{"compound": "cubic Na3Sb", "space_group": "Fm-3m, No. 225", "method": "MACE-MPA-0 (machine-learned potential)", "remark": "without LO-TO splitting", "highest phonon wavenumber at q = 0 (without LO–TO splitting) [1/cm]": 162}
{"compound": "rock-salt VN", "space_group": "Fm-3m, No. 225", "method": "GGA-PBEsol", "electronic density of states near the Fermi level (within about 0.2 eV) [states/eV per atom]": 0.832, "average vF [10⁵ m/s]": 4.452, "polycrystalline shear modulus in the Voigt-Reuss-Hill approximation [GPa]": 172.5, "E_Hill [GPa]": 444.0, "elastic stiffness constant C11 [GPa]": 694.0, "elastic stiffness constant C12 [GPa]": 174.5, "experiment": "shear modulus 159 GPa (isotropic average), Young's modulus 380 GPa (cubic, 298 K); VN (Fm-3m): C12 135 GPa (film, line-focus acoustic microscopy); VN (cubic, Fm-3m): C11 537 GPa (epitaxial single-crystal film on MgO(001), 2.6 um thick, SAW velocity directional variation)"}
{"compound": "CuMnP", "space_group": "P4/nmm, No. 129", "system": "-1.2% strain applied along the [100] axis", "method": "MACE-MPA-0 (machine-learned potential)", "strain energy [meV atom⁻¹]": 0.264, "longitudinal stress in uniaxial tension (+) or compression (−) [GPa]": -0.581}
{"compound": "B6N5As", "space_group": "P-6m2", "method": "GFN1-xTB (tight binding)", "remark": "doubtful: it relaxed to a cell whose proportions differ from the given one's by over 8%", "elastic stiffness constant C44 [GPa]": 4.99, "polycrystalline Poisson's ratio ν (Hill average)": 0.358}